DFT results

Crystal  Space group  Case  lab value  Theory  Remark  Result
InAuTe4  C2/m, monoclinic  -1.5% biaxial strain in the (001) plane  -  PET-OMat-S (machine-learned potential)  -  lowest zone-centre optic mode frequency (negative when imaginary) 35.10 1/cm
Ba5SrS2Se4  C2/m  -  -  DFT-PBEsol  -  hole conductivity effective mass (directional harmonic mean) 0.527 m₀; Hill shear modulus 24.56 GPa; E_VRH 61.86 GPa; maximum phonon frequency at Γ (simulation cell) 208.8 1/cm; alloy formation enthalpy from the P-3m1 parent compounds Ba3SSe2 and Sr3SSe2 6.579 meV per atom; isotropic Poisson ratio (VRH) 0.259
GaTa  Cmcm, orthorhombic  -  -  PET-MAD-S 1.6 (machine-learned potential)  -  cell volume per atom 16.3 Å³ per atom
Pd2Al  I4/mmm, tetragonal  on the lattice of AlAu2  -  PET-OMAD-S (machine-learned potential)  without LO-TO splitting  highest phonon wavenumber at q = 0 (without LO–TO splitting) 189 1/cm
CoKS2  R3m, rhombohedral  -  -  mBEEF  -  CBM effective mass 0.62 m₀
Ga2TaNbO8  Cm  -  -  DFT-PBEsol  -  static dielectric constant κ 14.9
Co5Nb  Cmmm, orthorhombic  on the lattice of NbIr5  -  r2SCAN+rVV10  -  calculated electronic band gap 0.00 eV
SnI2  P3m1  -  SnI2 (layered 2H-PbI2 type (1T) monolayer, P-3m1): band gap = 2.9 eV (monolayer, film, scanning tunnelling spectroscopy)  MS2  -  calculated minimum vertical band gap 1.902 eV
RuLiZn2  Fm-3m  -  -  DFT-PBEsol  -  compression modulus 123 GPa
Ge2Y2S5  P-3m1, trigonal  -  -  revTPSS  doubtful: it includes the strain energy of another functional's geometry  ΔE_f -1.25 eV per atom
AuAgMg2Ba  I4mm, tetragonal  -  -  SOGGA  -  ΔE_f -0.36 eV per atom
PbPtYLi  F-43m, cubic  -  -  DFT (LDA)  -  lowest zone-centre optic mode frequency (negative when imaginary) 108.3 1/cm
PbBrI  C2/m, monoclinic  -  -  vdW-DF  -  calculated electronic band gap 2.40 eV
Na2CsSbS4  I-42m, tetragonal  -  -  DD-r2SCANH  -  calculated electronic band gap 4.75 eV
Sn4Se5  I4/m, tetragonal  on the lattice of Sn4S5  -  DFT-r2SCAN  -  N(E) within ~0.2 eV of E_F 0.381 states/eV per atom
NiFe7N2  I4/mmm, tetragonal  -  -  MS0  -  net spin moment 1.88 μB per atom
Al2GaInP4  P-42m, tetragonal  +2.4% uniaxial strain along [001]  -  DD-r2SCANH  -  calculated electronic band gap 2.28 eV
GaCuPdIr  F-43m, cubic  +1% biaxial strain in the (001) plane  -  DFT-r2SCAN  -  N(E) within ~0.2 eV of E_F 0.333 states/eV per atom; mean Fermi speed 5.953 10⁵ m/s; total energy per atom referenced to zero strain 1.562 meV per atom; mean in-plane normal stress in the tension-positive convention 1.959 GPa
Zn4In3MgCa2  C222, orthorhombic  -  -  DFT (LDA)  doubtful  alloy formation enthalpy from the I4/mmm parent compounds CaMg2Zn2 and CaIn2Zn2 -22.52 meV per atom
Al2GaP2As  P3m1, trigonal  at 1 GPa  -  DFT-r2SCAN  -  unit-cell parameter a 3.899 Å; c-axis lattice parameter 9.544 Å; calculated density 3.443 g/cm³; mean NN distance 2.371 Å; minimum distance from P to its nearest neighbors 2.358 Å; largest P–ligand distance in the first coordination shell 2.377 Å
Ca4AsSe2Cl  I4/mmm, tetragonal  -  -  DFT-PBEsol  doubtful  static dielectric constant κ 13.2
Al2CaS4  P-42m, tetragonal  -  -  PBEsol+D3(BJ)  -  ΔE_f -1.50 eV per atom
CuWTi  P4/nmm, tetragonal  -  -  PET-MAD-S 1.6 (machine-learned potential)  -  ΔE_f -0.13 eV per atom
Al3In3N5Sb  Cm, monoclinic  -  -  PET-OMAD-S (machine-learned potential)  -  cell volume per atom 14.9 Å³ per atom